Mg<sub>6</sub>MnO<sub>8</sub> (space group Fm-3m) by r2SCAN+U → average volume per atom 9.8 Å³ per atom
Sc2ZrNi3Al3 (space group Amm2) by r²SCAN → 3d-projected local density of states at the Fermi level per eV per scandium atom 0.71, 4d-projected local density of states at the Fermi level per eV per zirconium atom 0.78, 3d-projected local density of states at the Fermi level per eV per nickel atom 0.39, 3p-projected local density of states at the Fermi level per eV per aluminum atom 0.51
Cu<sub>3</sub>FeS<sub>8</sub> (space group R-3) by r²SCAN → formation energy -0.26 eV per atom
Ca<sub>2</sub>SnBr<sub>6</sub> (space group R-3m), 119Sn nuclear gamma resonance (NGR) spectrum by r2SCAN+rVV10 → isomer shift (IS) at the Sn site relative to CaSnO<sub>3</sub> or SnO<sub>2</sub> 4.27 mm/s, QS(Sn) -0.12 mm/s, electric field gradient (EFG) V<sub>zz</sub> at tin nuclei 1.43 ×10²¹ V/m², EFG asymmetry parameter η at the Sn site 0.00
Mn<sub>2</sub>Pd<sub>4</sub>GaSb (space group R-3m) by r²SCAN → 400–700 nm absorption cross section per volume of a sphere in water in the small-particle limit 23 μm²/μm³, 700–1350 nm absorption cross section per volume of a sphere in water in the small-particle limit 6.5 μm²/μm³
C<sub>10</sub>H<sub>10</sub>N<sub>4</sub>S (space group P-1) by r2SCAN+rVV10 → H–N nearest-neighbor distance 1.03 Å, C–H nearest-neighbor distance 1.08 Å, C–N nearest-neighbor distance 1.28 Å, minimum N–N interatomic distance 1.36 Å, minimum C–C interatomic distance 1.38 Å, C–S nearest-neighbor distance 1.68 Å
BaPdInSn2 (space group I4mm) by r²SCAN → L* 77, redness (a*) 0.00, CIE b* 2, metric chroma C*<sub>ab</sub> 2
CaRh<sub>4</sub>In<sub>3</sub> (space group P4/mmm) by r²SCAN → density of states at the Fermi level 0.17 per eV per atom
Sr2MnPd3Ge4 (space group P-4m2) by r²SCAN → average volume per atom 19.9 Å³ per atom
InAl<sub>2</sub>F<sub>9</sub> (space group P321) by r²SCAN → calculated bandgap 6.34 eV
CCl<sub>4</sub> (space group P2<sub>1</sub>/c) by r2SCAN+rVV10 → bulk modulus divided by modulus of rigidity 1.64, longitudinal wave speed c<sub>L</sub> 2.71 km/s, shear sound velocity 1.57 km/s, Debye-averaged speed of sound 1.74 km/s, T<sub>Debye</sub> 180 K, amorphous limit of the lattice thermal conductivity 0.39 W/(m·K) [lab value: CCl4 (C2/c): Debye temperature 175 K (counting all five atoms of each molecule, from the heat capacity's T³ term, on a sample frozen in place)]
La<sub>5</sub>CuS<sub>8</sub> (space group I-4) by r²SCAN → non-SOC r2SCAN band gap 1.14 eV
RbTlTcCl<sub>6</sub> (space group P-31c) by r2SCAN+rVV10 → electric field gradient (EFG) V<sub>zz</sub> at technetium nuclei 0.29 ×10²¹ V/m², EFG asymmetry parameter η at the Tc site 0.00, abs(C<sub>Q</sub>) for Tc 0.907 MHz, highest ν<sub>NQR</sub>(Tc) 0.151 MHz, electric field gradient (EFG) V<sub>zz</sub> at chlorine nuclei 15.4 ×10²¹ V/m², EFG asymmetry parameter η at the Cl site 0.15
HoAl<sub>3</sub> (space group R-3m) by r²SCAN → minimum Al–Al interatomic distance 2.71 Å, Ho–Al nearest-neighbor distance 2.95 Å
Ni6GaSe2 (space group I4mm) by r²SCAN → formation energy -0.27 eV per atom
CsK2AlO3 (space group C2/m) by HSE → calculated smallest valence-to-conduction band separation at the same k-point 4.51 eV, calculated band gap with SOC 4.51 eV